Simulation summary

1. CaAs2O6 [P-31m]: DFT-r2SCAN high-frequency dielectric constant ε∞ 3.35
2. alpha-BiB3O6 [C2]: DFT-r2SCAN high-frequency dielectric constant ε∞ 3.31, frequency of the lowest Γ-point optical mode 134 cm^-1, ω_max(Γ) with LO–TO splitting 1526 cm^-1 [measured: electronic permittivity = 2.9 (monoclinic, single crystal, along b, 300 K, polarized IR reflectivity)]